Na2CuSnCl6 (space group #146) | HSE06 | average volume per atom 24.3 A^3/atom
YScO4 (space group #8), +1% biaxial strain in the (010) plane | r²SCAN (remark: without LO-TO splitting) | top zone-centre optical mode 920 cm^-1
Heusler YAg2In | HSE06 | formation enthalpy -0.44 eV atom⁻¹
CaSiAs2 (space group #122) | LDA (remark: without LO-TO splitting) | top zone-centre optical mode 420 cm^-1
Ni5AuSn6 (space group #148) | r2SCAN+rVV10+SOC | DOS near EF (about ±0.4 eV) 0.447 states/eV per atom
perovskite potassium zinc fluoride (space group #221), at 10 GPa | PBEsol (remark: without LO-TO splitting) | top zone-centre optical mode 524 cm^-1; vs experimental value: KZnF3 (cubic perovskite, Pm-3m) at ambient pressure: highest zone-centre phonon = 440 cm⁻¹ (highest of three infrared-active f1u modes, infrared absorption)
YRuAl2 (space group Cmcm) | r²SCAN | theoretical density 5.359 g cm⁻³ | mean nearest-neighbor separation 2.617 Å | length of lattice vector a 4.113 Å | cell length b 10.19 Å | cell length c 7.216 Å | ⟨d⟩ from the Ru site to its 9 NNs 2.698 Å
AlBAs2 (space group P-4m2), -1.5% biaxial strain in the (001) plane | PBEsol | lowest optical-branch frequency at the BZ center (negative for an imaginary mode) 67.01 cm^-1
KLi2Bi (space group #59) | PET-OMAD-S+D3(BJ) (machine-learned potential) | formation enthalpy -0.53 eV atom⁻¹
ordered CuGa0.5Al0.5O2 (space group #164), at 12 GPa | r²SCAN | lowest optical-branch frequency at the BZ center (negative for an imaginary mode) 52.18 cm^-1 | orientation-averaged phonon thermal conductivity at room temperature 55.92 W/m-K | 300 K lattice thermal conductivity (LTC) transverse to the c axis 51.39 W/m-K | lattice thermal conductivity in the c direction at room temperature 64.98 W/m-K | orientation-averaged phonon thermal conductivity at room temperature for isotopically pure material 57.12 W/m-K
HgZn4SSe4 (space group R3m), -1% biaxial strain in the (10-10) plane | PBEsol (remark: without LO-TO splitting) | top zone-centre optical mode 319 cm^-1
wurtzite indium phosphide, +1% uniaxial strain along [1-100] | PBEsol | calculated minimum direct energy gap 0.579 eV; vs experimental value: InP (P63mc): band gap = 1.42 eV (nanostructure, 300 K, photoluminescence)